rev-vdW-DF2 predicts that Br (Fmmm) (at 2 GPa) (remark: without LO-TO splitting) has a highest Γ-point phonon frequency of 218 cm-1. When Br (Cmce) at ambient pressure is measured, the highest zone-centre phonon is 301 cm⁻¹ (Raman spectroscopy).
PBEsol predicts that MgS2 (Pa-3) (-1% biaxial strain in the (001) plane) (remark: without LO-TO splitting) has a highest Γ-point phonon frequency of 494 cm-1.
HSE06 gives MgBe2SeS2 (Cc, monoclinic) (uniaxially strained by +1.2% along [001]) (remark: without LO-TO splitting) a highest Γ-point phonon frequency of 560 cm-1.
PBEsol predicts that TiTaZn4 (P4/mmm, tetragonal) (remark: without LO-TO splitting) has a highest Γ-point phonon frequency of 256 cm-1.
PET-MAD-S 1.6 (machine-learned potential) gives B5N3Sb2 (Imm2, orthorhombic) (remark: without LO-TO splitting) a highest Γ-point phonon frequency of 1138 cm-1.
PBEsol gives GaN (P4_2/mnm, tetragonal) (external pressure of 4 GPa) (remark: without LO-TO splitting) a highest Γ-point phonon frequency of 749 cm-1. Measurements on GaN (F-43m) at ambient pressure find a highest zone-centre phonon of 552 cm⁻¹.
r2SCAN predicts that Pb4CdSTe4 (R-3m) (+1.6% biaxial strain in the (0001) plane) (remark: without LO-TO splitting) has a highest Γ-point phonon frequency of 183 cm-1.
PBEsol gives NbPt6Ga (P4/mmm, tetragonal) (remark: without LO-TO splitting) a highest Γ-point phonon frequency of 217 cm-1.